According to r²SCAN+rVV10, TiPt2S3Se3 (space group P3m1) has a calculated smallest direct gap of 0.482 eV.

At the PBE0@PBE level, AlBN2 (space group Pmma, orthorhombic) shows a calculated smallest direct gap of 4.782 eV.

According to r2SCAN, LuTaSe4 (space group P2/c, monoclinic) has a calculated smallest direct gap of 0.852 eV.

At the AM05 level, Cs4BiAsO5 (space group Cm, monoclinic) (lattice parameters set to Cs4BiSbO5 values) shows a calculated smallest direct gap of 2.614 eV.

According to AM05, ordered Ba0.5Sr0.5TiO3 (space group P4mm, tetragonal) has a calculated smallest direct gap of 2.228 eV. Measurements on Ba0.5Sr0.5TiO3 (alloy, Pm-3m) find a smallest direct gap of 3.96 eV (film, optical transmittance).

According to HSE06, Ca2SnO4 (space group Pbam) (+3% biaxial strain in the (001) plane) has a calculated smallest direct gap of 4.406 eV, an energy relative to the unstrained cell of 18.22 meV/atom and a mean in-plane stress, positive in tension of 7.364 GPa. In experiments on unstrained Ca2SnO4 (Pbam), the band gap is 5.05 eV.

According to GW (G0W0@r²SCAN), silicon mononitride (space group Pnnm, orthorhombic) has a calculated smallest direct gap of 3.869 eV.

According to HSE06+D3, C10H12N2O4 (space group P-1, triclinic) has a calculated smallest direct gap of 5.329 eV and a hole mass (harmonic mean over directions) of 1.964 m_e.

According to HSEsol, Mg3HgSe4 (space group Pmm2) has a calculated smallest direct gap of 2.163 eV.

At the rev-vdW-DF2 level, hafnium diselenide (space group Pnma, orthorhombic) (remark: doubtful: the gap is so narrow that the bands may be crossed or inverted) shows a calculated smallest direct gap of 0.035 eV. In experiments on HfSe2 (1T, P-3m1), the smallest direct gap is 2.02 eV (reflectivity).

At the TASK level, ordered K2.5Li0.5Sb0.5As0.5 (space group R3m, rhombohedral) shows a calculated smallest direct gap of 2.494 eV.

According to GLLB-SC, AgAuZnSiS4 (space group I-4, tetragonal) ((001) biaxial strain, ε_∥ = +2%, ε_⊥ = 0) has a calculated smallest direct gap of 1.764 eV.

At the r²SCAN+D3(BJ) level, C6H11AuCl2S3 (space group P212121, orthorhombic) (uniaxial strain ∥ [001]: +2%, transverse dimensions constant) shows a calculated smallest direct gap of 3.620 eV.

At the HSE06 level, YbIn2O4 (space group C2/m, monoclinic) (remark: 4f levels left out) shows a calculated smallest direct gap of 1.938 eV.

According to HSE06, silicon pyrophosphate (space group P63/m, hexagonal) has a calculated smallest direct gap of 8.258 eV.

According to HSE06, stannous oxalate (space group C2/c, monoclinic) (-1.5% (001) biaxial strain) has a calculated smallest direct gap of 3.725 eV.